First-principles data

According to PET-MAD-S 1.6 (machine-learned potential), CdZnTe₂ (P3m1, no. 156) (remark: without LO-TO splitting) has a highest-frequency Γ mode without LO–TO splitting of 175 1/cm.
At the LDA level, GaAlSb₂ (R3m, no. 160) ((0001)-plane biaxial strain: +2%) (remark: without LO-TO splitting) shows a highest-frequency Γ mode without LO–TO splitting of 319 1/cm.
At the PBEsol level, MgGaAlSe₄ (I-4, no. 82) (remark: without LO-TO splitting) shows a highest-frequency Γ mode without LO–TO splitting of 363 1/cm.
At the PBE+D3(BJ) level, tin ditelluride (SnTe₂) (P-3m1, no. 164) (remark: without LO-TO splitting) shows a highest-frequency Γ mode without LO–TO splitting of 146 1/cm.
At the PBE level, lithium hydrogen fluoride (LiHF₂) (R-3m, no. 166) (remark: without LO-TO splitting) shows a highest-frequency Γ mode without LO–TO splitting of 1544 1/cm.
At the PET-OMat-S (machine-learned potential) level, PbSnSTe (Pmmn, no. 59) (-1.2% uniaxial strain parallel to [001]) (remark: without LO-TO splitting) shows a highest-frequency Γ mode without LO–TO splitting of 164 1/cm.
At the RPBE level, Mg₂CdZnSe₄ (R-3m, no. 166) (remark: without LO-TO splitting) shows a highest-frequency Γ mode without LO–TO splitting of 298 1/cm.
According to PBE+SOC, rock-salt LiCl (Fm-3m) (remark: without LO-TO splitting) has a highest-frequency Γ mode without LO–TO splitting of 216 1/cm. Experimentally, LiCl (Fm-3m) has a highest zone-centre phonon of 201 cm⁻¹ (film, far-infrared transmission).
According to PBEsol, baddeleyite-type titanium(IV) oxide (P2₁/c, no. 14) (remark: without LO-TO splitting) has a highest-frequency Γ mode without LO–TO splitting of 778 1/cm. In experiments on TiO2 (rutile, P42/mnm), the highest zone-centre phonon is 826 cm⁻¹ (single crystal, B2g mode).
At the PBEsol level, MgZnPI (P3m1, no. 156) ((0001)-plane biaxial strain: -0.8%) (remark: without LO-TO splitting) shows a highest-frequency Γ mode without LO–TO splitting of 404 1/cm.
According to PET-OMAD-S (machine-learned potential), PdIn₂Sn₂ (I4mm, no. 107) (remark: without LO-TO splitting) has a highest-frequency Γ mode without LO–TO splitting of 127 1/cm.
According to GFN1-xTB (tight binding), NbW₂MoSe₈ (Pmm2, no. 25) (remark: without LO-TO splitting) has a highest-frequency Γ mode without LO–TO splitting of 301 1/cm.
According to PBE, CdZnS₂ (P3m1, no. 156) (+4.5% biaxial strain in (0001), no Poisson relaxation) (remark: without LO-TO splitting) has a highest-frequency Γ mode without LO–TO splitting of 294 1/cm.
At the PET-OMat-S (machine-learned potential) level, HfTa₃C₄ (Pm-3m, no. 221) (remark: without LO-TO splitting) shows a highest-frequency Γ mode without LO–TO splitting of 631 1/cm.
At the GFN1-xTB (tight binding) level, Sn₃Ge₄Si₃ (Cm, no. 8) (remark: without LO-TO splitting) shows a highest-frequency Γ mode without LO–TO splitting of 397 1/cm.
According to EAM (force field), PdCo₂ (P-3m1, no. 164) (remark: without LO-TO splitting) has a highest-frequency Γ mode without LO–TO splitting of 268 1/cm.
At the MACE-MPA-0 (machine-learned potential) level, CdMn₂SiO₆ (P-3m1, no. 164) (remark: not the ground state; without LO-TO splitting) shows a highest-frequency Γ mode without LO–TO splitting of 666 1/cm.
According to PET-OMat-S (machine-learned potential), ZnCd (Fd-3m, no. 227) (remark: without LO-TO splitting) has a highest-frequency Γ mode without LO–TO splitting of 110 1/cm.
According to MACE-MPA-0 (machine-learned potential), 3C-carborundum (F-43m, no. 216) (+1.2% uniaxial strain parallel to [001]) (remark: without LO-TO splitting) has a highest-frequency Γ mode without LO–TO splitting of 741 1/cm. As measured, unstrained SiC (3C (zinc blende), F-43m) has a highest zone-centre phonon of 797.5 cm⁻¹ (292 K, FTIR reflectance).
According to PBEsol, a 2D sheet of MoSSe (remark: without LO-TO splitting) has a highest-frequency Γ mode without LO–TO splitting of 428 1/cm.
At the LDA level, a 2D sheet of BiSbSe₂Te (+2.25% in-plane biaxial strain) (remark: without LO-TO splitting) shows a highest-frequency Γ mode without LO–TO splitting of 181 1/cm.
According to SevenNet-l3i5 (machine-learned potential), TiV₃O₈ (C2/m, no. 12) (remark: without LO-TO splitting) has a highest-frequency Γ mode without LO–TO splitting of 740 1/cm.
At the PET-MAD-S 1.6 (machine-learned potential) level, Ag₄AsBr (R-3m, no. 166) (remark: without LO-TO splitting) shows a highest-frequency Γ mode without LO–TO splitting of 209 1/cm.
At the LDA level, Pb₂SeTe (P4mm, no. 99) (-0.5% uniaxial strain parallel to [001]) (remark: without LO-TO splitting) shows a highest-frequency Γ mode without LO–TO splitting of 109 1/cm.